Calculated properties

defect chalcopyrite CdGa₂Te₄ | PBEsol | shear modulus (Hill average) 17.48 GPa | Young's modulus (Hill average) 44.05 GPa | elastic constant C11 44.71 GPa | elastic constant C12 19.04 GPa | elastic constant C13 25.56 GPa
ordered AgBr₀.₅Cl₀.₅ in P4/mmm, #123 | PBE | shear modulus (Hill average) 8.09 GPa | Young's modulus (Hill average) 22.77 GPa | highest zone-centre vibration of the computed cell 142.1 cm⁻¹ | Poisson's ratio (Hill average) 0.407 | longitudinal speed of sound in a polycrystal 2.973 km/s | transverse speed of sound in a polycrystal 1.176 km/s
diamond cubic Si in Fd-3m | PBE | shear modulus (Hill average) 62.66 GPa | Young's modulus (Hill average) 152.2 GPa | elastic constant C11 153.1 GPa | elastic constant C12 56.82 GPa | elastic constant C44 74.74 GPa | highest zone-centre vibration of the computed cell 502.5 cm⁻¹ [measured: shear modulus = 65.97 GPa (298 K), Young's modulus = 161 GPa (polycrystal, polysilicon), C11 = 165.6 GPa (300 K), C12 = 63.9 GPa (diamond, single crystal, pure), C44 = 79.6 GPa (diamond, single crystal, pure)]
TaW₃ in Cmmm, #65 | EAM (force field) | shear modulus (Hill average) 128.2 GPa | Young's modulus (Hill average) 333.2 GPa | Poisson's ratio (Hill average) 0.299 | longitudinal speed of sound in a polycrystal 4.897 km/s | transverse speed of sound in a polycrystal 2.621 km/s | elastic Debye temperature 343.8 K
TaAs₂ in I4/mmm, #139 | MACE-MPA-0 (machine-learned potential) | shear modulus (Hill average) 97.15 GPa | Young's modulus (Hill average) 241.1 GPa | elastic constant C11 332.7 GPa | elastic constant C12 160.9 GPa | elastic constant C13 87.02 GPa | elastic constant C33 171.9 GPa
ordered Rb₀.₇₅Na₀.₂₅Br in Pm3̄m, #221 | PET-OMAD-S (machine-learned potential) | shear modulus (Hill average) 7.77 GPa | Young's modulus (Hill average) 19.94 GPa | highest zone-centre vibration of the computed cell 106.0 cm⁻¹ | Poisson's ratio (Hill average) 0.282 | longitudinal speed of sound in a polycrystal 2.777 km/s | transverse speed of sound in a polycrystal 1.530 km/s
Hg2SSe in P3m1 | Stillinger-Weber (force field) | shear modulus (Hill average) 21.30 GPa | Young's modulus (Hill average) 57.09 GPa | elastic constant C11 89.76 GPa | elastic constant C12 46.86 GPa | elastic constant C13 42.13 GPa | elastic constant C33 93.57 GPa
Ni3Si in Pm-3m | PBEsol | shear modulus (Hill average) 117.9 GPa | Young's modulus (Hill average) 303.8 GPa | elastic constant C11 351.7 GPa | elastic constant C12 182.3 GPa | elastic constant C44 147.2 GPa | Poisson's ratio (Hill average) 0.288 [measured: Young's modulus = 139.3 GPa]
AlB2-type YB2 in P6/mmm | PET-OMAD-S (machine-learned potential) | shear modulus (Hill average) 139.6 GPa | Young's modulus (Hill average) 321.5 GPa | elastic constant C11 329.1 GPa | elastic constant C12 50.51 GPa | elastic constant C13 78.30 GPa | elastic constant C33 312.6 GPa
rock salt LiCl | PBEsol | shear modulus (Hill average) 23.88 GPa | Young's modulus (Hill average) 58.47 GPa | elastic constant C11 64.04 GPa | elastic constant C12 21.02 GPa | elastic constant C44 25.60 GPa | Poisson's ratio (Hill average) 0.224 [measured: shear modulus = 19.23 GPa (NaCl structure, polycrystal, 298 K, Voigt-Reuss-Hill average of single-crystal constants, from single-crystal elastic constants), Young's modulus = 47.97 GPa (NaCl structure, polycrystal, 298 K, Voigt-Reuss-Hill average of single-crystal constants, from single-crystal elastic constants), C11 = 49.4 GPa (rock-salt, single crystal, 298 K), C12 = 23.1 GPa (single crystal, 295 K), C44 = 24.6 GPa (single crystal, 300 K), Poisson's ratio = 0.245 (298 K)]
cooperite (PtS) | PBEsol | shear modulus (Hill average) 33.86 GPa | Young's modulus (Hill average) 94.48 GPa | elastic constant C11 211.4 GPa | elastic constant C12 66.70 GPa | elastic constant C13 140.8 GPa
HfSiSe in P4/nmm, #129 | PBEsol | shear modulus (Hill average) 84.95 GPa | Young's modulus (Hill average) 207.3 GPa | elastic constant C11 243.2 GPa | elastic constant C12 78.32 GPa | elastic constant C13 86.68 GPa | elastic constant C33 148.4 GPa
KCu₂Se₂ in I4/mmm, #139 | PET-OMAD-S (machine-learned potential) | shear modulus (Hill average) 16.58 GPa | Young's modulus (Hill average) 43.45 GPa | elastic constant C11 72.73 GPa | elastic constant C12 24.46 GPa | elastic constant C13 28.29 GPa | elastic constant C33 44.42 GPa
ZrTi3O8 in C222 | PBEsol | shear modulus (Hill average) 49.00 GPa | Young's modulus (Hill average) 135.3 GPa | highest zone-centre vibration of the computed cell 821.1 cm⁻¹ | energy of mixing from TiO2 and ZrO2 in the I41/amd structure 19.07 meV/atom | Poisson's ratio (Hill average) 0.381 | longitudinal speed of sound in a polycrystal 7.827 km/s
Ga₂NAs in P4̄m2, #115 | PBEsol | shear modulus (Hill average) 48.47 GPa | Young's modulus (Hill average) 126.0 GPa | elastic constant C11 158.0 GPa | elastic constant C12 78.77 GPa | elastic constant C13 81.61 GPa | elastic constant C33 146.2 GPa
Hf₂ZrC₃ in P3̄m1, #164 | PET-OMAD-S (machine-learned potential) | shear modulus (Hill average) 154.2 GPa | Young's modulus (Hill average) 376.5 GPa | elastic constant C11 421.4 GPa | elastic constant C12 112.4 GPa | elastic constant C13 139.6 GPa | elastic constant C33 394.6 GPa
K2Mg2SbP in Imma | LDA | shear modulus (Hill average) 17.78 GPa | Young's modulus (Hill average) 44.47 GPa | highest zone-centre vibration of the computed cell 323.4 cm⁻¹ | energy of mixing from KMgSb and KMgP in the P4/nmm structure 19.1 meV/atom | Poisson's ratio (Hill average) 0.251 | longitudinal speed of sound in a polycrystal 4.298 km/s
delafossite AgInO₂, +0.5% (0001) biaxial strain | PBEsol | shear modulus (Hill average) 31.57 GPa | Young's modulus (Hill average) 87.19 GPa | elastic constant C11 168.6 GPa | elastic constant C12 71.06 GPa | elastic constant C13 88.70 GPa
antifluorite Li2S in Fm-3m, at 10 GPa | PBE | shear modulus (Hill average) 41.25 GPa | Young's modulus (Hill average) 105.0 GPa | elastic constant C11 124.5 GPa | elastic constant C12 53.11 GPa | elastic constant C44 45.45 GPa
Al₃AsSb₂ in I4̄m2, #119 | PBEsol | shear modulus (Hill average) 31.73 GPa | Young's modulus (Hill average) 80.68 GPa | elastic constant C11 107.3 GPa | elastic constant C12 25.41 GPa | elastic constant C13 44.23 GPa
cubic AlSb | PBEsol | shear modulus (Hill average) 28.76 GPa | Young's modulus (Hill average) 73.25 GPa | elastic constant C11 80.46 GPa | elastic constant C12 40.57 GPa | elastic constant C44 36.76 GPa | highest zone-centre vibration of the computed cell 335.8 cm⁻¹ [measured: shear modulus = 31.9 GPa, Young's modulus = 83 GPa (polycrystal, 298 K), C11 = 89.4 GPa (cubic ZnS structure), C12 = 44.3 GPa (300 K), C44 = 41.5 GPa (single crystal, 298 K, adiabatic)]
GaB₃P₄ in P4̄3m, #215 | PBEsol | shear modulus (Hill average) 112.5 GPa | Young's modulus (Hill average) 265.9 GPa | highest zone-centre vibration of the computed cell 710.3 cm⁻¹ | energy of mixing from BP and GaP in the F-43m structure 208.1 meV/atom | Poisson's ratio (Hill average) 0.182 | Vickers hardness (empirical estimate) 16.99 GPa
TiNb₂B₆ in R3̄m, #166 | PBEsol | shear modulus (Hill average) 242.9 GPa | Young's modulus (Hill average) 570.6 GPa | highest zone-centre vibration of the computed cell 848.1 cm⁻¹ | Poisson's ratio (Hill average) 0.174 | longitudinal speed of sound in a polycrystal 9.954 km/s | transverse speed of sound in a polycrystal 6.251 km/s
LuBS₃ in R3̄c, #167 | PBEsol | shear modulus (Hill average) 28.26 GPa | Young's modulus (Hill average) 75.13 GPa | elastic constant C11 132.7 GPa | elastic constant C12 65.82 GPa | elastic constant C13 54.91 GPa
Sn₃Se₂Te in P3̄m1, #164 | PET-OMAD-S (machine-learned potential) | shear modulus (Hill average) 23.05 GPa | Young's modulus (Hill average) 59.32 GPa | elastic constant C11 76.11 GPa | elastic constant C12 22.47 GPa | elastic constant C13 39.50 GPa | elastic constant C33 61.81 GPa
TaVW2 in P4/mmm | MACE-MPA-0 (machine-learned potential) | shear modulus (Hill average) 90.01 GPa | Young's modulus (Hill average) 244.2 GPa | elastic constant C11 393.0 GPa | elastic constant C12 255.4 GPa | elastic constant C13 202.5 GPa | elastic constant C33 444.2 GPa
ilmenite-type MgGeO3 in R-3 | PBEsol | shear modulus (Hill average) 99.77 GPa | Young's modulus (Hill average) 252.2 GPa | elastic constant C11 357.0 GPa | elastic constant C12 138.1 GPa | elastic constant C13 84.37 GPa | elastic constant C33 291.8 GPa
w-BN in P63mc | PBE | shear modulus (Hill average) 382.7 GPa | Young's modulus (Hill average) 854.5 GPa | elastic constant C11 923.8 GPa | elastic constant C12 128.0 GPa | elastic constant C13 57.53 GPa [measured: BN (cubic, F-43m): shear modulus = 409 GPa (isotropic average); BN (hexagonal, P63/mmc): Young's modulus = 33.9 GPa (ceramic, 297 K, hot-pressed, 97% BN, perpendicular to molding pressure)]
Li₂PdIn in F4̄3m, #216 | PET-OMAD-S (machine-learned potential) | shear modulus (Hill average) 18.63 GPa | Young's modulus (Hill average) 51.03 GPa | elastic constant C11 73.52 GPa | elastic constant C12 60.85 GPa | elastic constant C44 36.91 GPa | Poisson's ratio (Hill average) 0.369
NbP in I4₁md, #109, at 3 GPa | PBEsol | shear modulus (Hill average) 117.4 GPa | Young's modulus (Hill average) 298.1 GPa | elastic constant C11 364.4 GPa | elastic constant C12 180.8 GPa | elastic constant C13 146.4 GPa | elastic constant C33 288.4 GPa [measured: NbP (tetragonal non-centrosymmetric, I41md) at ambient pressure: C11 = 350 GPa (single crystal, 77 K, ultrasound pulse-echo), C33 = 270 GPa (single crystal, 77 K, ultrasound pulse-echo)]
GaBP₂ in P3m1, #156 | PET-OMat-S (machine-learned potential) | shear modulus (Hill average) 73.92 GPa | Young's modulus (Hill average) 178.6 GPa | elastic constant C11 183.7 GPa | elastic constant C12 51.51 GPa | elastic constant C13 42.15 GPa | elastic constant C33 295.1 GPa
AlB2-type NbB₂ in P6/mmm, #191 | PBEsol | shear modulus (Hill average) 224.9 GPa | Young's modulus (Hill average) 540.6 GPa | elastic constant C11 629.7 GPa | elastic constant C12 113.2 GPa | elastic constant C13 193.3 GPa | elastic constant C33 468.4 GPa [measured: Young's modulus = 637 GPa (298 K)]